Li4NF in I41/a was studied in PET-MAD-S 1.6 (machine-learned potential) (remark: without LO-TO splitting), where its highest Γ-point phonon frequency equals 665 1/cm.
RbC<sub>8</sub> (rubidium graphite) in #191 was studied in LDA (remark: without LO-TO splitting), where its highest Γ-point phonon frequency equals 1417 1/cm. Experiment gives RbC8 (Fddd) a highest zone-centre phonon of 1490 cm⁻¹ (4 K, Raman).
Au<sub>2</sub>AlSn in #187 was studied in SevenNet-0 (machine-learned potential) (remark: doubtful: it relaxed to a cell whose proportions differ from the given one's by over 8%; without LO-TO splitting), where its highest Γ-point phonon frequency equals 166 1/cm.
Within PBE, ordered NiGe<sub>0.5</sub>Si<sub>0.5</sub> in #31 (remark: without LO-TO splitting) is found to have a highest Γ-point phonon frequency of 379 1/cm.
Within PBE+D3(BJ), BiSbSeTe2 in P2/m (remark: without LO-TO splitting) is found to have a highest Γ-point phonon frequency of 168 1/cm.
TiNbCu4 in Amm2 was studied in PET-OMAD-S (machine-learned potential) (remark: without LO-TO splitting), where its highest Γ-point phonon frequency equals 261 1/cm.
Within MACE-MPA-0 (machine-learned potential), half-Heusler TiNiSi (remark: without LO-TO splitting) is found to have a highest Γ-point phonon frequency of 316 1/cm.
Within PBE, ZrRuNiSi<sub>2</sub> in #119 (remark: without LO-TO splitting) is found to have a highest Γ-point phonon frequency of 508 1/cm.
Within PET-OMAD-S (machine-learned potential), WSiC<sub>2</sub> in #160 (remark: without LO-TO splitting) is found to have a highest Γ-point phonon frequency of 773 1/cm.
FeCo2Ni in I-4m2 was studied in EAM (force field) (remark: without LO-TO splitting), where its highest Γ-point phonon frequency equals 312 1/cm.
BaSrRuO<sub>4</sub> in #107 was studied in MACE-MPA-0 (machine-learned potential) (remark: without LO-TO splitting), where its highest Γ-point phonon frequency equals 526 1/cm.
Bi<sub>4</sub>AsTe<sub>4</sub>I in #12 was studied in SevenNet-0 (machine-learned potential) (remark: without LO-TO splitting), where its highest Γ-point phonon frequency equals 132 1/cm.
TiNiSi<sub>2</sub> in #59 was studied in PBEsol (remark: without LO-TO splitting), where its highest Γ-point phonon frequency equals 439 1/cm.
Within PET-OMat-S (machine-learned potential), Hf<sub>2</sub>GaSi in #31 (remark: without LO-TO splitting) is found to have a highest Γ-point phonon frequency of 358 1/cm.
ordered Ga<sub>0.8</sub>Al<sub>0.2</sub>As in #8 was studied in SevenNet-0+D3(BJ) (machine-learned potential) (remark: without LO-TO splitting), where its highest Γ-point phonon frequency equals 311 1/cm.
Within PET-OMat-S (machine-learned potential), Ga2Al3As3Sb2 in R3m (remark: without LO-TO splitting) is found to have a highest Γ-point phonon frequency of 358 1/cm.